Simulation summary

[r²SCAN] Y3Si2 (P4/mbm): states at the Fermi level per eV per atom of its element (Y 4d) = 0.65, states at the Fermi level per eV per atom of its element (Si 3p) = 0.16
[r²SCAN+rVV10] BiMnSe2 (R-3m): quadrupole coupling size (Mn) = 3.45 MHz, highest NQR line (Mn) = 1.04 MHz, field gradient Vzz (Se) = 8.69 ×10²¹ V/m², field gradient's asymmetry (Se) = 0.00
[r²SCAN] NbV4In (F-43m): quadrupole coupling size (V) = 3.49 MHz, highest NQR line (V) = 0.747 MHz, field gradient Vzz (In) = -0.03 ×10²¹ V/m²
[r²SCAN] SiO2 (C2/m): theoretical least direct gap = 6.21 eV; vs measured: SiO2 (P42/mnm): optical gap 8.75 eV (single crystal, 290 K, optical absorption threshold)